First-principles data

Formula	Symmetry	Case	Functional	Remark	Result	lab value
CdO2Pb	P2_1/m, no. 11	-	HSE06@PBE	-	calculated band gap 1.68 eV	-
HfS3Se5Sn3	Pm, no. 6	(001) biaxial strain, ε = -0.75%	SevenNet-0+D3(BJ) (machine-learned potential)	-	volume 24.1 Å³ per atom	-
MnS2Zn	P-3m1, no. 164	-	GGA-PBEsol	not the ground state; without LO-TO splitting	highest zone-center phonon 275 cm⁻¹	-
BaInP2Rb	P-4m2, no. 115	-	GGA-PBE	doubtful	density of states within about 0.2 eV of the Fermi level 0.153 states/eV per atom	-
ordered GeS0.5Se0.5	R-3m, no. 166	under 4 GPa pressure	HSE06	doubtful: the step to a band edge, which was taken from another method's bands, may not hold here	calculated band gap 0.00 eV	GeS0.5Se0.5 (alloy, Pnma) at ambient pressure: band gap 1.28 eV (optical absorption)
Ba2TiSnO6	Fm-3m	+2.4% biaxial strain in the (001) plane	GGA-PBEsol	-	energy relative to the unstrained cell 13.94 meV/atom; mean in-plane stress, positive in tension 6.965 GPa	-
Ba2ZrTiO6	Amm2	+2% biaxial strain in the (001) plane	GGA-PBEsol	-	calculated smallest direct gap 2.999 eV	-
B1 LaTe	-	-	PET-MAD-S 1.6 (machine-learned potential)	-	volume 33.5 Å³ per atom	volume 33.11 Å³/atom (diffraction)
Hg3MgSe8Ti2	C2, no. 5	-	PET-OMAD-S+D3(BJ) (machine-learned potential)	-	formation energy -0.54 eV per atom	-
CdHgSeTe	R3m, no. 160	ε_[0001] = +0.5%, uniaxial	LDA	-	energy relative to the unstrained cell 0.140 meV/atom; uniaxial stress, positive in tension 0.293 GPa	-
ordered Sn0.25Si0.75	R3m, no. 160	at the lattice parameters of GeSi3	PET-OMAD-S (machine-learned potential)	without LO-TO splitting	highest zone-center phonon 522 cm⁻¹	-
Al2As5In5P2	R3m, no. 160	-	MACE-MPA-0 (machine-learned potential)	-	bulk modulus 61 GPa	-
CMoTi	P3m1, no. 156	-	MS2	-	density of states within about 0.2 eV of the Fermi level 0.490 states/eV per atom; mean Fermi velocity 1.989 10⁵ m/s	-
ordered Ta0.5Nb0.5Ru3	P4/mmm, no. 123	ε_[100] = -1.5%, uniaxial	r²SCAN	-	lattice constant c 7.777 Å; density 12.59 g/cm³; mean distance to the nearest neighbour 2.727 Å; shortest distance from Ru to its first shell of neighbours 2.726 Å; longest distance from Ru to its first shell of neighbours 2.755 Å; mean transverse strain 0.588 %	-
NbP	P-6m2, no. 187	-	revPBE	-	density of states within about 0.2 eV of the Fermi level 0.264 states/eV per atom; mean Fermi velocity 3.058 10⁵ m/s; energy relative to the I41md structure 8.84 meV/atom	-
MoTe2	-	sheet, -2.4% biaxial strain in its plane	GGA-PBE	without LO-TO splitting	highest zone-center phonon 288 cm⁻¹	-